Simulation summary

With HSEsol, we obtain for the Ca-Zr-Pt compound CaZr2Pt2 in I4/mmm a density of states within about 0.2 eV of the Fermi energy of 0.360 states/eV per atom.
With GGA-PBEsol, we obtain for the Hf-Zr-Li compound HfZrLi2 in P4mm a density of states within about 0.2 eV of the Fermi energy of 0.680 states/eV per atom, a mean Fermi speed of 2.684 10⁵ m/s, a Voigt–Reuss–Hill shear modulus of 20.83 GPa, an E_VRH of 51.65 GPa, a C11 of 97.21 GPa and a C12 of 6.75 GPa.
With PBEsol+SOC, we obtain for BaSrZnSi in R3m a density of states within about 0.2 eV of the Fermi energy of 0.526 states/eV per atom and a mean Fermi speed of 2.619 10⁵ m/s.
Experimentally, unstrained PdCu4 (P42/m) has a volume of 12.44 Å³/atom (diffraction). Calculations on the Pd-Cu compound PdCu4 in I4/m (+1.5% strain applied along the [001] axis) with GGA-PBEsol yield a volume per atom of 12.1 Å3/atom.
With r2SCAN+D3(BJ), we obtain for the potassium indium bromide K2InBr5 in C2 a mean high-frequency relative permittivity of 2.605 and a static refractive index n(0) averaged over directions of 1.614.
Calculations on CaZnAl in P4/nmm with vdW-DF-cx yield a softest optical mode frequency at q = 0 (negative if unstable) of 80.88 cm-1.
Calculations on the Rh-Pt compound RhPt5 in Cmmm (-3% equibiaxial strain in (010)) with MACE-MPA-0 (machine-learned potential) (remark: without LO-TO splitting) yield a top zone-centre optical mode of 205 cm-1.
With GGA-PBEsol, we obtain for the manganese gallium germanide MnGaGe in P4/nmm (-1.2% equibiaxial strain in (100)) (remark: without LO-TO splitting) a top zone-centre optical mode of 286 cm-1.
With GGA-PBEsol, we obtain for LiSr2NSe in P4/mmm a bulk modulus B of 55 GPa.
Calculations on Ta2MoSi6 in C222 with HSE06 hybrid DFT yield a density of states within about 0.2 eV of the Fermi energy of 0.200 states/eV per atom.
With MACE-MPA-0 (machine-learned potential), we obtain for the potassium barium tantalum oxide K2BaTa2O7 in I4/mmm a softest optical mode frequency at q = 0 (negative if unstable) of 62.05 cm-1.
Calculations on TiRh5 in Cmmm with DFT-LDA yield a ΔEf of -0.43 eV per atom.